Lu3GeS2 (P-3m1) by SG4 → E_f -1.6 eV atom⁻¹
CaRhGeSi2 (I4mm) by PET-OMat-S (machine-learned potential) → E_f -0.6 eV atom⁻¹
Fe6BSi2 (P-62m) by r2SCAN+rVV10 → E_f -0.3 eV atom⁻¹
Cu2InGaSe2O2 (Fmm2) by r²SCAN → E_f -0.8 eV atom⁻¹
KYSSe (R3m) by PBEsol → E_f -1.9 eV atom⁻¹
VTi2SiC4 (P3m1) by HSE06 → E_f -0.2 eV atom⁻¹
CsRbCaBrI3 (Imm2) by PBEsol → E_f -1.8 eV atom⁻¹
Ca3Cd2Se4Te (Cm) by SevenNet-l3i5 (machine-learned potential) → E_f -1.3 eV atom⁻¹
Y2InAlS6 (R3) by MACE-MPA-0+D3(BJ) (machine-learned potential) → E_f -1.5 eV atom⁻¹
ZrV3P2 (I4mm) by HSE06 → E_f -1.0 eV atom⁻¹
PdAu3 (Pmm2) by PBEsol → E_f 0.0 eV atom⁻¹ [experiment: PdAu3 (alloy, Fm-3m): formation enthalpy = -32 kJ/mol (298 K, direct reaction calorimetry)]
BaCaSi4 (P-3m1) by r²SCAN → E_f -0.4 eV atom⁻¹
CaIn2Ge2 (P-3m1) by optB88-vdW → E_f -0.3 eV atom⁻¹
Li4CuNBr2 (Immm) by LDA (remark: doubtful: it includes the strain energy of another functional's geometry) → E_f -1.1 eV atom⁻¹
Rb4RuO4 (C2/m) by PBEsol → E_f -1.2 eV atom⁻¹
Sc4PdNi2Cu (R-3m) by GAM → E_f -0.4 eV atom⁻¹